First-principles data

## ordered Mg₀.₅Cd₀.₅Pt (space group I4/mmm)
MACE-MPA-0 (machine-learned potential) results
remark: without LO-TO splitting
highest Γ-point phonon frequency: 250 cm⁻¹

## Sc₂TaC₂ (space group C2/c)
OFR2 results
mean atomic volume: 14.4 Å³/atom

## alpha-Si₃N₄ (space group P31c), +4.5% (112̄0) biaxial strain, out-of-plane dimension fixed
r2SCAN results
minimum optical phonon frequency ω_min at the Γ point (imaginary modes negative): 213.2 cm⁻¹
⟨ε∞⟩: 4.161
n_avg (long-wavelength limit, mean over directions): 2.040
expt.: unstrained Si3N4 (P63/m): electronic permittivity 4; unstrained Si3N4 (α, P31c): refractive index 2.1 (single crystal)

## Ga₂AlPAs₂ (space group Cm)
PET-OMAD-S (machine-learned potential) results
formation energy per atom: -0.38 eV per atom

## 1T-SiTe₂, (0001) in-plane biaxial strain of -1.2%
LDA results
remark: without LO-TO splitting
highest Γ-point phonon frequency: 298 cm⁻¹

## HfTiNb8 (space group Cmmm)
HSE06 results
mean density of states in a window of roughly ±0.4 eV centred on EF: 1.168 states/eV per atom
mixing enthalpy with respect to Fmmm TiNb₄ and Fmmm HfNb₄: 3.816 meV per atom

## AgTl₂AlF₆ (space group Fm3̄m)
WC results
mean atomic volume: 15.2 Å³/atom

## SrSc2HfO6 (space group P-3m1)
HSE06 results
theoretical bandgap energy: 4.80 eV